Computed values

r2SCAN+rVV10 run on Rb2LiRhBr6 (space group No. 58) finished: magnetic moment per atom = 0.0 μB/atom
r²SCAN run on Li4Sb2S5 (space group No. 12) finished: magnetic moment per atom = 0.0 μB/atom
r2SCAN+U+rVV10 run on Mn2FeCl6 (space group No. 12) finished: magnetic moment per atom = 0.0 μB/atom
PBE0 run on potassium hexafluorobromate (space group No. 166) finished: magnetic moment per atom = 0.0 μB/atom
GGA-PBE run on Li4Y3Ga4 (space group No. 71) finished: magnetic moment per atom = 0.0 μB/atom
r²SCAN run on GdNiAs (space group No. 216) finished: magnetic moment per atom = 0.0 μB/atom
r²SCAN run on Na8Ag2Hg2S7 (space group No. 42) finished: magnetic moment per atom = 0.0 μB/atom
r²SCAN run on Mn3Ir (space group No. 194) finished: magnetic moment per atom = 1.0 μB/atom
r²SCAN run on aluminum orthoborate (space group No. 33) finished: magnetic moment per atom = 0.0 μB/atom
r2SCAN+rVV10 run on La2TeS3 (space group Pma2) finished: magnetic moment per atom = 0.0 μB/atom
HSE run on CaThF6 (space group No. 225) finished: magnetic moment per atom = 0.0 μB/atom
GGA-PBE run on hexagonal Laves phase FeBe2 finished: magnetic moment per atom = 0.6 μB/atom [experimental value: net moment = 0.647 μB/atom (at 5 K, by magnetisation measurements)]